Formula, Symmetry, Case, measured, Method, Remark, Result
LaH2I, P-3m1, "2D sheet, 2 layers", -, r²SCAN+D3(BJ), -, hole mass (harmonic mean over directions) 2.202 m_e
RbKAgAs, P2_1/m, -, -, PBEsol, -, mean distance from Ag to its 2 nearest neighbours 2.520 Å
CoAlSi, P21/m, "Pd substituting for Co, 1 in 12", -, HSE06, doubtful: this method may have relaxed the cell to another structure than the given one, density of states within about 0.4 eV of the Fermi level 0.290 states/eV per atom
MgTe, Fm-3m, -, -, PET-OMat-S (machine-learned potential), -, shear modulus (Hill average) 31.76 GPa; Young's modulus (Hill average) 77.47 GPa; Poisson's ratio (Hill average) 0.220; longitudinal speed of sound in a polycrystal 4.321 km/s; transverse speed of sound in a polycrystal 2.590 km/s; elastic Debye temperature 285.6 K
Al3C, R-3m, "Si-on-Al substitution (SiAl) (12-fold site), 1 in 21", -, WC, -, density of states within about 0.4 eV of the Fermi level 0.227 states/eV per atom
Cd3Zn4Se7, R3, "neutral Se vacancy (VSe) (next to 1 Cd and 3 Zn), 28-atom cell, from the pure elements", -, HSE06, -, defect formation energy 3.42 eV
Nb4N5, I4/m, "(100) surface, 6.8 Å film", -, PBEsol, -, work function 3.06 eV
chalcopyrite-type ZnSiP2, -, "Pt-on-Si substitution (PtSi), 1 in 10", "ZnSiP2 (chalcopyrite, I-42d): band gap = 2.1 eV (earlier experiments on single crystals)", LDA, -, calculated widest gap near the Fermi level 0.632 eV; calculated gap between filled and empty levels 0.000 eV
SrCu2AsSb, P4/nmm, "(100) surface, 4.4 Å film", -, PBEsol, -, density of states within about 0.2 eV of the Fermi level 0.464 states/eV per atom
Mg3RhAg, Cmcm, "neutral interstitial C atom (C_i), 30-atom cell", -, PBEsol, -, density of states within about 0.4 eV of the Fermi level 0.395 states/eV per atom
Cd3SSeTe(010) surface, Cc, 3.8 Å film, -, LDA, -, ionization potential 5.83 eV
HfTi3Si4(110) surface, Pmc2_1, 8.3 Å film, -, mBEEF, -, calculated band gap 0.00 eV